CsRb₂Ag₃Bi₂ [R3̄m] | r²SCAN | lattice constant a: 6.521 Å | c: 23.62 Å
CaNiRuGe₂ [I4̄m2] | r²SCAN | lattice constant a: 4.031 Å | c: 10.53 Å
Cu2ZnSnS4 [I-4], Bi substituting for Cu (site 1 of 2), 1 in 10 | r²SCAN | lattice constant a: 5.494 Å | c: 11.01 Å | mean distance between the dopant and its 4 nearest neighbours: 2.702 Å | relative variation of the volume per atom: 4.809 %
NiC₂O₄ [P2₁/c], Cu-for-Ni substitution, 1-in-4 replacement | r²SCAN (remark: not the ground state; doubtful) | lattice constant a: 5.261 Å | lattice parameter b: 5.053 Å | c: 6.050 Å | mean distance between the dopant and its 6 nearest neighbours: 2.123 Å | relative variation of the volume per atom: 2.469 %
GdB2 [P6/mmm] | GGA-PBEsol | lattice constant a: 3.266 Å | c: 3.904 Å | mass per unit volume: 8.236 g/cm^3 | average distance from each atom to its closest neighbor: 2.162 Å | smallest interatomic separation: 1.886 Å [experiment: a = 3.318 Å (AlB2 type), density 7.96 g/cm³ (AlB2 type, calculated from lattice constants)]
Sc₈C₃NS₃ [R3̄m], Y-for-Sc substitution (6-fold site), 1-in-16 replacement | r²SCAN | lattice constant a: 6.844 Å | c: 17.67 Å | mean distance between the dopant and its 6 nearest neighbours: 2.538 Å | relative variation of the volume per atom: 1.907 %
ZrNb₃O₆ [R3̄], W-for-Nb substitution, 1-in-12 replacement | HSE06 | lattice constant a: 8.149 Å | c: 14.48 Å | mean distance between the dopant and its 5 nearest neighbours: 2.123 Å | relative variation of the volume per atom: -0.356 %
Pd8Si [I4/mmm] | r²SCAN | lattice constant a: 8.194 Å | c: 3.914 Å | mass per unit volume: 11.11 g/cm^3 | average distance from each atom to its closest neighbor: 2.674 Å | average distance from Pd to its 12 nearest neighbors: 2.749 Å
α-Zn3P2 [P42/nmc] | HSE06 | lattice constant a: 8.099 Å | c: 11.41 Å [experiment: a = 8.1, c = 11.45 Å (tetragonal)]
BiSbP₂ [Pm] | r²SCAN | lattice constant a: 4.283 Å | lattice parameter b: 4.012 Å | c: 5.876 Å | mass per unit volume: 6.483 g/cm^3 | average distance from each atom to its closest neighbor: 2.646 Å | average distance from P to its 6 nearest neighbors: 2.957 Å
LaGa₂ [Cmmm], biaxially strained by -2.4% in the (112̄0) plane | GGA-PBEsol | lattice constant a: 4.319 Å | lattice parameter b: 7.262 Å | c: 4.263 Å
Y₂VO₅ [C2/c], N-for-O substitution (site 2 of 5), 1-in-20 replacement | HSE06 | lattice constant a: 14.99 Å | lattice parameter b: 6.848 Å | c: 10.33 Å | average distance from the dopant atom to the nearest neighboring atom: 1.644 Å | relative variation of the volume per atom: -0.162 %
IrNi₃Ge₂ [Pmc2₁], Ga-for-Ge substitution (next to 4 Ir and 5 Ni), 1-in-8 replacement | r²SCAN | lattice constant a: 3.791 Å | lattice parameter b: 7.232 Å | c: 5.409 Å | mean distance between the dopant and its 9 nearest neighbours: 2.494 Å | relative variation of the volume per atom: -0.226 %
CaGa₄O₇ [C2/c], P-for-Ga substitution (site 2 of 2), 1-in-8 replacement | HSE06 | lattice constant a: 13.90 Å | lattice parameter b: 9.135 Å | c: 5.471 Å | mean distance between the dopant and its 4 nearest neighbours: 1.840 Å | relative variation of the volume per atom: 0.425 %
A15 Cr₃Ge | r²SCAN | lattice constant a: 4.546 Å [experiment: a = 4.631 Å (A15)]
Sr₂ScAg₄Ge₃ [P4̄m2] | r²SCAN | lattice constant a: 4.319 Å | c: 11.96 Å | mass per unit volume: 6.470 g/cm^3 | average distance from each atom to its closest neighbor: 2.794 Å | average distance from Sr to its 12 nearest neighbors: 3.378 Å
ordered Cd₀.₂₅Hg₀.₂₅Zn₀.₅Te [Pm] | GGA-PBEsol | lattice constant a: 7.326 Å | lattice parameter b: 4.431 Å | c: 7.661 Å | mass per unit volume: 6.371 g/cm^3 | average distance from each atom to its closest neighbor: 2.681 Å | lattice parameter β (conventional cell): 90.00 deg
InGa3Al4As8 [C2] | r²SCAN | lattice constant a: 11.45 Å | lattice parameter b: 11.46 Å | c: 8.095 Å
Fe6Co [I4/mmm] | GGA-PBEsol | lattice constant a: 2.795 Å | c: 19.62 Å | mass per unit volume: 8.537 g/cm^3 | average distance from each atom to its closest neighbor: 2.418 Å | smallest interatomic separation: 2.414 Å
HfTaGaC [P-3m1], Ge substituting for Ga, 1 in 8 | r²SCAN | lattice constant a: 3.199 Å | c: 13.62 Å | mean distance between the dopant and its 12 nearest neighbours: 3.018 Å | relative variation of the volume per atom: -0.250 %
LaIrAl₂ [R3m] | r²SCAN | lattice constant a: 4.366 Å | c: 16.01 Å | mass per unit volume: 7.260 g/cm^3 | average distance from each atom to its closest neighbor: 2.655 Å | smallest interatomic separation: 2.529 Å
Y₅NiAu₄ [P4/mmm] | r²SCAN | lattice constant a: 3.559 Å | c: 17.62 Å | mass per unit volume: 9.605 g/cm^3 | average distance from each atom to its closest neighbor: 3.061 Å | smallest interatomic separation: 2.997 Å
SrHN [Cmcm] | r²SCAN | lattice constant a: 5.208 Å | lattice parameter b: 6.320 Å | c: 5.464 Å
InGaZnO4 [R3m], Se substituting for Ga, 1 in 4 | r²SCAN | lattice constant a: 3.378 Å | c: 25.73 Å | mean distance between the dopant and its 5 nearest neighbours: 2.102 Å | relative variation of the volume per atom: 2.768 %
ScFe2CP [Cmcm], Zr substituting for Sc, 1 in 6 | r²SCAN | lattice constant a: 3.489 Å | lattice parameter b: 10.20 Å | c: 6.476 Å | mean distance between the dopant and its 4 nearest neighbours: 2.422 Å | relative variation of the volume per atom: 0.161 %
Na3AlF6 [P21/c] | HSE06 | lattice constant a: 5.407 Å | lattice parameter b: 5.618 Å | c: 9.472 Å [experiment: a = 5.392, b = 5.601, c = 7.756 Å (monoclinic alpha phase, powder, 5 K, P21/n setting, neutron diffraction, on the paper's own axes)]
monoclinic ZnMoO₄, Br-for-O substitution (2-fold site), 1-in-16 replacement | HSE06 | lattice constant a: 4.859 Å | lattice parameter b: 7.976 Å | c: 4.809 Å | average distance from the dopant atom to the nearest neighboring atom: 2.408 Å | relative variation of the volume per atom: 40.46 %
Ta8CuN9 [R3m], close pair | r²SCAN | lattice constant a: 8.983 Å | c: 17.39 Å | shortest Cu–Cu distance: 3.131 Å
Ba₄Ru₃O₁₀ [Cmce], N-for-O substitution (site 1 of 4), 1-in-20 replacement | r²SCAN | lattice constant a: 5.781 Å | lattice parameter b: 13.36 Å | c: 12.99 Å | mean distance between the dopant and its 2 nearest neighbours: 1.769 Å | relative variation of the volume per atom: -0.153 %
ScCoCuSn [F-43m] | r²SCAN | lattice constant a: 6.252 Å
Ta₃Mo₁₃ [Amm2], Sc-for-Ta substitution (site 1 of 2), 1-in-6 replacement | r²SCAN | lattice constant a: 8.984 Å | lattice parameter b: 6.360 Å | c: 8.988 Å | mean distance between the dopant and its 8 nearest neighbours: 2.791 Å | relative variation of the volume per atom: 0.218 %
TiCoPtGa, (100) film, about 10 Å thick | GGA-PBEsol | lattice constant a: 3.855 Å | lattice parameter b: 7.187 Å | average distance from each atom to its closest neighbor: 2.528 Å | out-of-plane distance between the outermost atoms: 8.241 Å